Task: estimate the r²SCAN result for the HfGa2 (101) surface [I4_1/amd].
Answer: surface energy 1.7 J/m2

Q: What does r2SCAN, averaged at 300 K give for TlSn2F5 [P21/m]?
A: The mean hole mass is 2.37 mₑ.

Task: estimate the r2SCAN+rVV10 result for RaBeSe2 [C2/c].
Answer: net moment 0.0 μB/atom

Task: estimate the r2SCAN+rVV10 result for inverse perovskite Ti3InN.
Answer: energy of formation -1.0 eV/atom

Q: What does HSE06 give for Pr6O6S5 [Amm2] (remark: 4f moments left out)?
A: The net moment is 0.0 μB/atom.

Task: estimate the r2SCAN+rVV10 result for calcite-type AlBO3.
Answer: density 3.62 g/cm³, energy above competing phases -21 meV/atom and cohesive energy 6.73 eV/atom

Q: What does the study of a defect (r2SCAN, against HSE06's band edges) give for the P_S defect in InAlS3 [I4_1/amd]?
A: The defect's formation energy in mid-gap, under the growth that favours it is 0.98 eV.

Q: What does r²SCAN give for Os3IrB4 [Amm2]?
A: The energy of formation is -0.2 eV/atom.

Q: What does r2SCAN+rVV10 give for CsYHgSe3 [Cmcm]?
A: The volume is 31 Å³/atom.
Experiment gives it a volume of 30.65 Å³/atom (153 K, diffraction).

Q: What does r²SCAN give for BaLa2Se4 [I-42d]?
A: The net moment is 0.0 μB/atom.

Task: estimate the DFT code (r2SCAN) result for ZnTe–MgTe alloy (3% MgTe) doped with Li to 10^18.3 cm⁻³, grown at 1000 °C, anion share 0.55 and a hydrogen partial pressure of 10^0 bar, with a post-growth anneal at 450 °C.
Answer: log10 of the solubility per cm³ 20.64 and supersaturation -0.779 eV

Task: estimate the r²SCAN result for the YPd2Ga (101) surface [Pnma].
Answer: surface energy 1.3 J/m2

Q: What does HSE06 give for Zn2TiO4 [Imma]?
A: The calculated least direct gap is 3.40 eV.
Experiment gives Zn2TiO4 (cubic inverse spinel, Fd-3m) an optical gap of 3.56 eV (direct Tauc plot, phase assigned within multiphase powder, diffuse reflectance Tauc plot).

Q: What does r²SCAN give for ordered Ba0.25Sr0.75Al2 [P4mm]?
A: The volume is 27 Å³/atom.

Q: What does r²SCAN give for La2Rh2In [P4/mbm]?
A: The energy of formation is -0.8 eV/atom.

Task: estimate the r²SCAN result for ordered Ga0.5Al1.5O3 [Pna2_1].
Answer: volume 9 Å³/atom

Q: What does HSE06 give for Rb2RaO2 [P-3m1]?
A: The calculated least direct gap is 3.04 eV.

Task: estimate the DFT code (LDA) result for ⅓ CH3 + ⅓ Cl + ⅓ SiH3 on Si(111) at −1% strain.
Answer: grafting energy -0.237 eV per site

Q: What does r²SCAN give for the TbCo2Si2 (001) surface [I4/mmm] (without spin polarization)?
A: The surface energy is 1.8 J/m2.

Q: What does r²SCAN give for the Hf4CS (101) surface [Pnma]?
A: The surface energy is 1.8 J/m2.

Task: estimate the r2SCAN+rVV10 result for KAgCl3 [R-3c].
Answer: volume 25 Å³/atom

Task: estimate the VASP (PBE, initial state) result for the H–Si–O–Si(O)(O)–OH dimer under +2% strain.
Answer: O 1s shift -0.24 eV, Si 2p shift of the left atom 0.46 eV and Si 2p shift of the right atom 1.59 eV

Task: estimate the DFT code (PBEsol) result for AlN: AlN with 1 Ge, 1 O and 1 H added, and 1 Al and 2 N removed, structure ae5b60.
Answer: energy from the start -0.95 eV

Q: What does r2SCAN+rVV10 give for half-Heusler MgPtSb?
A: The energy of formation is -0.8 eV/atom.

Task: estimate the r²SCAN result for the (001) surface of brannerite-type MgV2O6 [C2/m].
Answer: ionization energy 7.4 eV

Q: What does HSE06 give for KSbO2 [C2/c]?
A: The calculated band gap is 2.9 eV.

Task: estimate the DFT code (PBE-D3) result for Be-based ZIF with Cl at ring position 2 and Br at ring positions 4 and 5.
Answer: refractive index 1.612, static permittivity 2.93 and largest sphere that fits 7.81 Å

Task: estimate the r2SCAN, against HSE06's band edges result for the Ca_Sm defect in M-SmTaO4 (remark: 4f levels left out).
Answer: defect's deepest level, from the nearer band edge 0.84 eV and defect's acceptor level, above the valence-band top 0.84 eV

Q: What does PET-MAD corrected by r2SCAN, by classical dynamics give for Cu2ZrGeS4 [C2/m] (element: Cu, temperature: 600, vacancies: 0) (remark: an upper limit)?
A: The log tracer diffusion coefficient of Cu (or its upper limit) at 600 K in the perfect crystal is -6.17 log₁₀ of cm²/s and the log10 of Cu's ionic conductivity (or its upper limit) at 600 K in the perfect crystal, in dynamics under a potential corrected by DFT is -1.48 S/cm.

Task: estimate the r²SCAN result for the HfIrSn (20-21) surface [P-62m].
Answer: surface energy 1.5 J/m2

Task: estimate the r2SCAN+rVV10 result for ZrAsTe [Immm].
Answer: net moment 0.0 μB/atom

Q: What does r²SCAN give for the rock-salt ThN (311) surface?
A: The surface energy is 1.5 J/m2.